Simulation summary

In experiments on bulk CdZnSe2 (alloy, F-43m), the band gap is 2.1 eV (experimental value quoted from Adachi's 2009 compilation). PBEsol predicts that the (11-20) surface of CdZnSe2 (P3m1) (6.3 Å film) has a calculated min. direct gap of 1.835 eV. PBE+D3(BJ) predicts that 2H-VS2 (P63/mmc) has a mean atomic volume of 16.5 Å3/atom. rev-vdW-DF2 gives an ultrathin sheet of Ge2Bi3SbTe8 (Pm) (1L) a CBM depth below vacuum of 4.37 eV. PBEsol predicts that HfTi2NiSi4 (Pm) has a calculated band gap Eg of 0.00 eV. HSE06 predicts that a Zn dopant on a Cu site in ordered CuAl0.5Ga0.5O2 (P-3m1) (substituted fraction x = 1/8) (remark: doubtful) has a total spin moment per cell of 0.998 μB. MACE-MPA-0 (machine-learned potential) gives WPtPd (Imm2) (remark: without LO-TO splitting) a highest phonon wavenumber at q = 0 (without LO–TO splitting) of 186 cm-1. PBEsol predicts that Ni2In3 (P-3m1) has a D(E) averaged from about 0.4 eV below to about 0.4 eV above EF of 0.357 states/eV per atom. In the lab, InP (F-43m) shows a surface energy of 0.86 J/m² ((110) face, fracture surface energy). PBE+D3 gives the (10-10) face of WZ InP (film thickness 7.2 Å) a specific surface energy of 0.65 J/m^2.